AlI<sub>3</sub> (P2<sub>1</sub>/c), cell and ions relaxed in r2SCAN+rVV10; RPA; ΔH<sub>f</sub> -0.83 eV/atom [lab value: formation enthalpy -315 kJ/mol, or -0.816 eV/atom (298 K)]
chalcopyrite ZnSiP2 (I-42d); HSEsol; ΔH<sub>f</sub> -0.39 eV/atom [lab value: formation enthalpy -123.9 kJ/mol]
GdFeO3-type BaZrS<sub>3</sub>; HSE06; ΔH<sub>f</sub> -2.04 eV/atom
montebrasite (LiAl(PO<sub>4</sub>)(OH)); r²SCAN+rVV10; ΔH<sub>f</sub> -2.60 eV/atom
RuSe<sub>2</sub> (Pa-3); PBE0; ΔH<sub>f</sub> -0.68 eV/atom [lab value: formation enthalpy -170.55 kJ/mol]
sulvanite Cu<sub>3</sub>VS<sub>4</sub>; vdW-DF-cx; ΔH<sub>f</sub> -0.61 eV/atom
AgAsSe2 (R-3m); r2SCAN; ΔH<sub>f</sub> -0.08 eV/atom [lab value: AgAsSe2 (phase not stated): formation enthalpy -54.4 kJ/mol (298 K, EMF)]
lithium nitrate (No. 167); PET-OMat (a learned potential that was trained on PBE), at its own relaxed structure and not DFT's; ΔH<sub>f</sub> -0.97 eV/atom [lab value: formation enthalpy -1.0004 eV/atom (298 K)]
PbCuAsS<sub>3</sub> (Pmn2<sub>1</sub>); PBE0; ΔH<sub>f</sub> -0.39 eV/atom
NbF<sub>5</sub> (C2/m); r2SCAN; ΔH<sub>f</sub> -3.33 eV/atom [lab value: formation enthalpy -1813.8 kJ/mol (298 K)]
tetragonal Zn<sub>3</sub>P<sub>2</sub>; BEEF-vdW, with its ensemble's spread; ΔH<sub>f</sub> -0.21 eV/atom [lab value: formation enthalpy -38 kcal/mol (298 K)]
Au2HfAl (Fm-3m); HSE06, corrected for spin-orbit coupling; ΔH<sub>f</sub> -0.55 eV/atom
CrF<sub>2</sub> (P2<sub>1</sub>/c); rev-vdW-DF2; ΔH<sub>f</sub> -2.29 eV/atom [lab value: formation enthalpy -181 kcal/mol (single crystal, 298 K)]
Ba<sub>5</sub>Ta<sub>4</sub>O<sub>15</sub> (P-3m1); MS2; ΔH<sub>f</sub> -3.11 eV/atom
zincblende ZnSe (F-43m); vdW-DF2; ΔH<sub>f</sub> -0.75 eV/atom [lab value: formation enthalpy -163 kJ/mol (298 K)]
β-Na<sub>2</sub>S<sub>2</sub>; optB86b-vdW; ΔH<sub>f</sub> -0.92 eV/atom [lab value: formation enthalpy -398 kJ/mol (powder, 298.15 K, experimental value quoted from the National Bureau of Standards tables)]
LiCa3OsO6 (R-3c); optB88-vdW; ΔH<sub>f</sub> -2.57 eV/atom
YAg<sub>2</sub> (I4/mmm); r²SCAN+rVV10; ΔH<sub>f</sub> -0.31 eV/atom [lab value: formation enthalpy -79.8 kJ/mol (high-temperature direct synthesis calorimetry)]
CrB-type ScSi; vdW-DF2; ΔH<sub>f</sub> -0.62 eV/atom
Tl<sub>3</sub>CuNb<sub>2</sub>Se<sub>12</sub> (P2<sub>1</sub>/c); rVV10; ΔH<sub>f</sub> -0.42 eV/atom
Ag<sub>3</sub>PO<sub>4</sub> (P-43n); HSE06+D3; ΔH<sub>f</sub> -1.13 eV/atom [lab value: formation enthalpy -988.31 kJ/mol]
Ni2VGa (Fm-3m); vdW-DF2; ΔH<sub>f</sub> -0.16 eV/atom
Na3MoO4Cl (P4/nmm); PBE0; ΔH<sub>f</sub> -2.06 eV/atom
Cu<sub>2</sub>MnAl Heusler alloy; revPBE+D3; ΔH<sub>f</sub> -0.10 eV/atom
trigonal Li<sub>2</sub>ZrF<sub>6</sub>; rVV10; ΔH<sub>f</sub> -3.58 eV/atom
HfAu3 (Pmmn); HSE06; ΔH<sub>f</sub> -0.49 eV/atom
defect chalcopyrite ZnGa<sub>2</sub>S<sub>4</sub>; rev-vdW-DF2; ΔH<sub>f</sub> -0.78 eV/atom
Bi<sub>4</sub>GeTe<sub>7</sub> (P-3m1); PBE0; ΔH<sub>f</sub> -0.22 eV/atom [lab value: formation enthalpy -191 kJ/mol, or -0.165 eV/atom]
BiO(IO<sub>3</sub>) (Pca2<sub>1</sub>); PBEsol; ΔH<sub>f</sub> -0.83 eV/atom
HgIn2Se4 (I-4); optB88-vdW; ΔH<sub>f</sub> -0.43 eV/atom
tetragonal CsO<sub>2</sub>; PBE; ΔH<sub>f</sub> -0.87 eV/atom [lab value: formation enthalpy -286 kJ/mol (298 K)]
B1 BaS; RPBE; ΔH<sub>f</sub> -2.07 eV/atom [lab value: formation enthalpy -459 kJ/mol (298 K, thermochemical tables)]